First-principles data

## TiO2 (space group Pnma, orthorhombic), +2% biaxial strain parallel to (010)
DFT-PBE results
ΔE vs. the undeformed cell: 7.810 meV atom⁻¹
average in-plane normal stress (+ tensile, − compressive): 3.804 GPa

## ordered CdS0.5Se0.5 (space group P-4m2, tetragonal), +3% biaxial strain parallel to (001)
Stillinger-Weber (force field) results
remark: without LO-TO splitting
top zone-centre optical mode: 363 cm-1

## NaP2SbSe6 (space group C2, monoclinic)
PBEsol+D3 results
remark: doubtful: it includes the strain energy of another functional's geometry
ΔH_f: -0.30 eV per atom

## vesignieite (BaH2Cu3V2O10) (space group C2/m, monoclinic)
DFT-PBE results
cell volume per atom: 12.0 Å³/atom
observed: volume 11.64 Å³/atom (diffraction)